At the r²SCAN level, trigonal Ge$_2$Si$_3$C$_3$Sn$_2$ (space group P3m1) shows a density of states within about 0.4 eV of the Fermi energy of 0.077 states/eV per atom. At the HSE03 level, a neutral H interstitial in Al2PAs (space group Pmn21) (32-atom cell) (remark: doubtful) shows a total spin moment per cell of 0.250 μB and a max. atomic spin moment m$_s$ of 0.010 μB. At the HSE06@PBE level, In$_{\mathrm{Al}}$ in zinc aluminate spinel (on 1 of 8 sublattice sites) shows a computed largest spacing between adjacent energy levels near the Fermi level of 5.058 eV and a computed HOMO-LUMO energy gap ΔE$_{HL}$ of 5.058 eV. According to PBE, orthorhombic W$_4$Al$_4$Bi$_3$Sb (space group Imm2) has an average volume per atom of 19 A^3/atom. At the PET-OMat-S (machine-learned potential) level, the (001) face of tetragonal ordered Sc$_{0.5}$Al$_{0.5}$N (space group I4$_1$/amd) (8.4 Å thick film) shows a surface energy of 1.4 J/m^2. According to PBEsol, rhombohedral ScGaAlInO$_6$ (space group R3) (remark: doubtful: it includes the strain energy of another functional's geometry) has a ΔH$_f$ of -2.5 eV atom⁻¹. According to LDA, the (110) face of B2 ruthenium aluminide (space group Pm$\bar{3}$m) (12.5 Å thick film) has a computed energy band gap of 0.0 eV. Experimentally, bulk RuAl (Pm-3m) has a band gap of 0 eV (metallic, no gap). According to LDA, Li4Ta3NbO12 (space group R3) (remark: doubtful: it includes the strain energy of another functional's geometry) has a LiTaO$_3$–LiNbO$_3$ mixing energy (R3c endmembers as reference) of 0.823 meV atom⁻¹. According to HSE06@PBE, the (001) face of orthorhombic K$_2$Au$_2$GeSe$_4$ (space group Fddd) (11.8 Å thick film) has an ionization potential (IP) of 5.5 eV. According to optB88-vdW, CsSnICl2 (space group P4/mmm) has a hole effective mass m$_h$* harmonically averaged over directions of 0.092 m₀, a Hill shear modulus of 8.99 GPa, a VRH-averaged elastic modulus E of 23.64 GPa, a highest Γ-point phonon frequency of the simulation cell of 72.58 1/cm, a Poisson's ratio ν$_H$ in the Hill approximation of 0.315 and an aggregate compressional wave velocity V$_P$ of 2.994 km/s. At the LDA level, the (110) surface of WGe2 (space group I4/mmm) (9.4 Å film) shows an electron work function of 4.7 eV. According to PET-OMat-S (machine-learned potential), the (10$\bar{1}$0) face of trigonal NiAuSn$_2$ (space group P$\bar{3}$m1) (10.8 Å thick film) has a surface energy of 0.7 J/m^2. At the PBE level, Ni3CuAuAg3Sn4 (space group P2/m) shows a density of states within about 0.4 eV of the Fermi energy of 0.402 states/eV per atom. At the PBE level, neutral V$_{\mathrm{N}}$ (next to 1 B) in monoclinic AlB$_2$N$_3$ (space group Cm) (cell size N$_{atoms}$ = 30) shows a maximum atomic displacement in the host lattice of 0.231 Å. According to PBE, the (001) surface of Ni3Ga4 (space group C2/m) (4.6 Å film) has an electron work function of 4.3 eV. At the PBE level, N$_{\mathrm{O}}$ in calcite-type nickel carbonate (dopant: N, 8.33%) (remark: not the ground state) shows a cell length a of 4.616 Å, a c-axis lattice parameter of 14.80 Å, a mean dopant–nearest-neighbour distance of 1.309 Å and a relative change in volume per atom of -1.549 %. According to PBE+D3(BJ), Ge substituting for Ga (next to 1 Ga and 3 Te) in Ga2TeSe (space group P-6m2) (1 in 16) (remark: doubtful) has a substitution energy E$_{sub}$ of 1.0 eV. According to PBEsol, the (001) face of orthorhombic Ta$_2$NbSi$_6$ (space group C222) (19.7 Å thick film) has a surface energy of 2.6 J/m^2. According to PBE+D3, the (11$\bar{2}$0) face of trigonal InGaAlSb$_3$ (space group P3m1) (6.7 Å thick film) has an ionization potential (IP) of 4.6 eV. At the PET-MAD-S 1.6+D3(BJ) (machine-learned potential) level, orthorhombic Cd$_{10}$Se$_8$TeS (space group C222) shows a ΔH$_f$ of -0.7 eV atom⁻¹. According to PBEsol, Mg$_{\mathrm{Ca}}$ in cubic Ca$_3$NbO$_4$ (space group Pm$\bar{3}$m) (on 1 of 12 sublattice sites) has a substitution energy E$_{sub}$ of 0.9 eV. According to PBEsol, monoclinic Ba$_2$Bi$_2$O$_2$Se$_3$ (space group C2/m) has a separation of the closest pair of atoms of 2.099 Å. At the PBEsol level, a neutral Pd vacancy in Pd (space group Fm-3m) (27-atom cell) (remark: doubtful) shows a density of states within about 0.4 eV of the Fermi energy of 1.565 states/eV per atom. At the LDA level, the (010) surface of orthorhombic InS (space group Pnnm) (21.4 Å film) shows a computed energy band gap of 0.0 eV. In experiments on bulk InS (Pnnm), the band gap is 1.9 eV (single crystal, 300 K, optical measurements). At the PBE level, the (100) face of orthorhombic TiNiSi$_2$ (space group Pmn2$_1$) (3.8 Å thick film) shows a density of states within about 0.2 eV of the Fermi energy of 0.632 states/eV per atom. At the r²SCAN level, Se$_{\mathrm{O}}$ (site 1 of 8) in monoclinic ordered Mg$_{0.5}$Zn$_{0.5}$O (space group Cm) (on 1 of 16 sublattice sites) shows a computed largest spacing between adjacent energy levels near the Fermi level of 1.384 eV and a computed HOMO-LUMO energy gap ΔE$_{HL}$ of 1.384 eV. Measurements on Mg0.5Zn0.5O (alloy) find a band gap of 4.5 eV (film, metastable solid solution). According to PBE, cubic triiron silicide (Fe$_3$Si) (space group Fm$\bar{3}$m) has a density of states within about 0.2 eV of the Fermi energy of 0.802 states/eV per atom, an average electron speed at the Fermi level of 2.308 10⁵ m/s, a spin polarization ratio near the Fermi energy of 3.31 % and a max. atomic spin moment m$_s$ of 2.498 μB. In experiments on it, the ordered moment is 1.35 μB (DO3 ordered, for Fe, polarized neutron diffraction). According to PBEsol, the (010) surface of CdHg2Te3 (space group Imm2) (13.8 Å film) has a surface energy of 0.2 J/m^2. According to PET-OMAD-S (machine-learned potential), the (110) face of tetragonal Ag$_2$Cu$_2$Al (space group I4mm) (8.4 Å thick film) has a surface energy of 1.2 J/m^2. According to PBE+D3(BJ), a (10$\bar{1}$1)-oriented film of antimony (Sb) (approximately 11 Å thick) (remark: doubtful: a label or description may not fit the structure that was computed) has an electron work function of 4.5 eV. At the PBE level, the (11$\bar{2}$0) face of rhombohedral TiTaSi$_2$ (space group R$\bar{3}$m) (7.2 Å thick film) shows a density of states within about 0.2 eV of the Fermi energy of 0.784 states/eV per atom. At the PBE level, HfZrGeSiO8 (space group I-4) (remark: doubtful) shows a hole effective mass m$_h$* harmonically averaged over directions of 1.545 m₀.